Calculations on Ba3GaN3 in P63/m with DFT (r2SCAN) yield a calculated band gap of 0.63 eV.

Calculations on Li$_{2}$CdSn$_{3}$S$_{8}$ in R$\bar{3}$m, No. 166 (NSP calculation) with DFT (r2SCAN) yield a calculated band gap of 1.06 eV.

With hybrid DFT (HSE06), we obtain for Ge$_{3}$TeSe$_{2}$ in C2/m, No. 12 a calculated band gap of 0.11 eV.

With r²SCANh, we obtain for Na$_{2}$Ni$_{7}$O$_{14}$ in P$\bar{1}$, No. 2 a calculated band gap of 1.45 eV.

Calculations on ZrS$_{3}$ in P2$_{1}$/m, No. 11 with r²SCAN+rVV10 yield a calculated band gap of 1.44 eV. Experimentally, it has an optical gap of 2.17 eV (monoclinic, single crystal, optical transmission).

With hybrid DFT (HSE06), we obtain for AsSe2 in C2 a calculated band gap of 1.75 eV.

Calculations on B-type Dy$_{2}$O$_{3}$ with hybrid DFT (HSE06) (remark: 4f levels left out) yield a calculated band gap of 5.56 eV. In the lab, Dy2O3 (Ia-3) shows a band gap of 4.9 eV (optical edge).

With DFT (r2SCAN), we obtain for Ba2Cu2ThS5 in C2/m a calculated band gap of 1.11 eV. Experiment gives Ba2Cu2ThS5 (C2/m) a band gap of 1.86 eV (single crystal, single-crystal optical measurement).